DFT results

We ran LDA on Ga2AlP2N (space group Cm) and found that its lowest zone-centre optic mode frequency (negative when imaginary) is 109.1 cm-1.
When TaW6 (space group R-3m) is calculated with r²SCAN, the density is 18.86 g/cc, the mean distance to the closest neighbouring atom is 2.733 angstrom, the cell length a is 4.502 angstrom, the lattice parameter c is 19.32 angstrom and the average distance from the Ta site to its 8 nearest neighbors is 2.769 angstrom.
As measured, AgGaSe2 (I-42d) has a volume of 24.26 Å³/atom (diffraction). We ran WC on chalcopyrite AgGaSe2 (space group I-42d) and found that its average volume per atom is 24 A^3/atom.
We ran HSE on Ti2N2O (space group Cmc2_1) and found that its average volume per atom is 16 A^3/atom.
We ran r²SCAN on Sn3SSe2 (space group C2/c) (on the lattice of Pb3SSe2) and found that its mean distance to the closest neighbouring atom is 2.887 angstrom and its average distance from the Sn site to its 6 nearest neighbors is 3.061 angstrom.
We ran HSE06+D3 on 2H-WSe2 (+4.5% shear strain between [1-100] and [11-20]) and found that its lowest zone-centre optic mode frequency (negative when imaginary) is 20.12 cm-1.
We ran HSE on Ru7Al2 (space group P-3m1) (on the lattice of Fe7Al2) and found that its average DOS within approximately ±0.2 eV of the Fermi level is 0.375 states/eV per atom, its spin polarization P close to the Fermi level is 16.15 % and its highest spin moment of any atom is 1.957 Bohr magnetons.
When CsKTe (space group P4/nmm) is calculated with HSE, the average volume per atom is 48 A^3/atom.
We ran GGA-PBEsol on Bi2SiO5 (space group Cmc2_1) (remark: without LO-TO splitting) and found that its top zone-centre optical mode is 1004 cm-1.
When FeIr2Rh (space group I-4m2) (at 4 GPa) is calculated with r²SCAN, the cell length a is 3.783 angstrom, the lattice parameter c is 7.535 angstrom, the density is 16.73 g/cc, the mean distance to the closest neighbouring atom is 2.670 angstrom, the minimum distance from Rh to its nearest neighbors is 2.670 angstrom and the largest Rh–ligand distance in the first coordination shell is 2.675 angstrom.
Experiment gives SiO2 (P3221) a formation enthalpy of -910.94 kJ/mol (alpha, 298 K). When quartz (SiO2) (space group P3_221) is calculated with PBEsol+D3, the formation enthalpy is -2.8 eV atom⁻¹.
When SeO2 (space group P42/mbc) (+2.25% shear strain between [110] and [001]) is calculated with LDA, the calculated band gap is 3.4 eV.
When SiGe4C (space group P3m1) (at 3 GPa) is calculated with HSE, the calculated band gap is 0.0 eV.
When ZrZnGa2 (space group P4/mmm) is calculated with HSE (remark: without LO-TO splitting), the top zone-centre optical mode is 241 cm-1.
When Hf2C (space group P-31m) is calculated with r²SCAN (remark: without LO-TO splitting), the top zone-centre optical mode is 555 cm-1.
When FeC2N2SeS (space group Cm) is calculated with rVV10 (remark: not the ground state), the average volume per atom is 17 A^3/atom.
We ran LDA (VWN) on MoNiCu (space group P-6m2) and found that its average DOS within approximately ±0.2 eV of the Fermi level is 0.383 states/eV per atom and its ⟨v_F⟩ is 4.665 10⁵ m/s.
When Li2MgSnSe4 (space group P2/m) is calculated with GGA-PBEsol, the formation enthalpy is -0.9 eV atom⁻¹.
We ran r²SCAN on Nb4SiC2P (space group P-6m2) and found that its cell length a is 3.280 angstrom, its lattice parameter c is 11.85 angstrom, its density is 6.838 g/cc and its mean distance to the closest neighbouring atom is 2.320 angstrom.
We ran r2SCAN+SOC on Mg2Y3Zn (space group P-3m1) and found that its average DOS within approximately ±0.2 eV of the Fermi level is 1.031 states/eV per atom.
When Ti2Si3C5 (space group Imm2) is calculated with GGA-PBEsol, the cell length a is 3.145 angstrom, the lattice constant b is 16.31 angstrom, the lattice parameter c is 4.412 angstrom, the density is 3.524 g/cc and the mean distance to the closest neighbouring atom is 1.915 angstrom.
When CuPS3 (space group P4_2/mnm) is calculated with r2SCAN+D4, the average volume per atom is 20 A^3/atom.
When Sr2CuInO3Se (space group P4/nmm) is calculated with GGA-PBEsol, the lowest zone-centre optic mode frequency (negative when imaginary) is -72.37 cm-1.
When MoN2 (space group P6_3/mmc) (-2.4% uniaxial strain along [11-20]) is calculated with PET-OMAD-S (machine-learned potential), the total energy per atom referenced to zero strain is 6.915 meV/atom and the stress along the uniaxial loading direction (positive for tension) is -10.11 GPa.